alpha-MoO₃ | HSE06 | computed smallest valence-to-conduction band separation at the same k-point: 4.24 eV | computed E_g^SOC: 3.28 eV; vs experiment: band gap = 3.03 eV (orthorhombic, powder, UV-vis diffuse reflectance); MoO3 (orthorhombic alpha-MoO3, Pnma): smallest direct gap = 3.2 eV (nanostructure, diffuse reflectance spectroscopy)
Ag₂SiS₃ [#36] | HSE06 | computed smallest valence-to-conduction band separation at the same k-point: 2.82 eV | computed E_g^SOC: 2.31 eV
AlAsSe3 [P21] | r²SCAN+rVV10 | computed smallest valence-to-conduction band separation at the same k-point: 1.89 eV
AgIn5S8 [F-43m] | HSE06 | computed smallest valence-to-conduction band separation at the same k-point: 1.01 eV
Mg2InSbO6 [R3] | HSE06 | computed smallest valence-to-conduction band separation at the same k-point: 4.16 eV
AlInMgO₄ [#63] | HSE06 | computed smallest valence-to-conduction band separation at the same k-point: 3.92 eV | computed E_g^SOC: 3.76 eV
NaKSi₂O₅ [#14] | HSE06 | computed smallest valence-to-conduction band separation at the same k-point: 6.42 eV
GdWO4Br [P-1] | r²SCAN+U | computed smallest valence-to-conduction band separation at the same k-point: 3.09 eV